formula  symmetry  case  method  remark  energy of formation [eV/atom]  experiment
Ta3Al3C5  P63/mmc  -  DFT (PBE)  doubtful: it includes the strain energy of another functional's geometry  -0.33  -
TaNbN2  Amm2  -  LAK  doubtful: it includes the strain energy of another functional's geometry  -1.12  -
Y3Sn6N11  P4bm  -  DFT (PBE)  doubtful: it includes the strain energy of another functional's geometry  -0.08  -
L12 Pt3Al  -  -  DFT (PBEsol)  -  -0.70  Pt3Al (P4/mbm): formation enthalpy -280 kJ/mol (quoted from the de Boer 1988 and Pretorius 1991 compilations)
SrPbSn2O6  Pmm2  -  DFT (PBEsol)  -  -1.93  -
orthorhombic tridymite (SiO2)  C222_1  -  vdW-DF-C09  doubtful: it includes the strain energy of another functional's geometry  -2.70  SiO2 (phase not stated): formation enthalpy -910.9 kJ/mol (298.15 K, solid)
TiSiS4  P-4m2  -  SevenNet-l3i5+D3(BJ) (machine-learned potential)  -  -0.88  -
Ru4GeSi3  P2_1  -  SevenNet-l3i5 (machine-learned potential)  -  -0.55  -
TaV2N3  P-6m2  -  AM05  doubtful: it includes the strain energy of another functional's geometry  -1.42  -
InGaTe2  -  2D sheet  SevenNet-l3i5 (machine-learned potential)  -  -0.33  -
Pb4S3Se  Cmmm  -  DFT (PBEsol)  -  -0.54  -
AgInSn  Amm2  -  DFT (PBE)  doubtful: it includes the strain energy of another functional's geometry  0.04  -